First-principles data

As measured, PbO (Pbcm) has a volume of 19.08 Å³/atom (diffraction). At the rev-vdW-DF2 level, beta-lead(II) oxide (Pbcm, #57) shows a cell volume per atom of 19.9 A^3/atom. At the r²SCAN+rVV10 level, orthorhombic KCrTe3 (Cmcm, #63) shows a cell volume per atom of 31.0 A^3/atom. At the r²SCAN+rVV10 level, trigonal Rb2LiSbCl6 (P-3m1, #164) shows a cell volume per atom of 27.5 A^3/atom. At the r²SCAN+rVV10 level, TiMoO2(PO4)2 (C2/c) shows a cell volume per atom of 11.3 A^3/atom. At the HSE06 hybrid DFT level, tetragonal CaBePH (P4/nmm, #129) shows a cell volume per atom of 14.0 A^3/atom. According to r2SCAN meta-GGA, orthorhombic Cu5Al (Pmmn, #59) has a cell volume per atom of 11.8 A^3/atom. According to r2SCAN meta-GGA, tetragonal Nb2FeH2 (I4/mmm, #139) has a cell volume per atom of 10.7 A^3/atom. At the r2SCAN meta-GGA level, trigonal K3NaB3N3 (P3, #143) shows a cell volume per atom of 31.7 A^3/atom.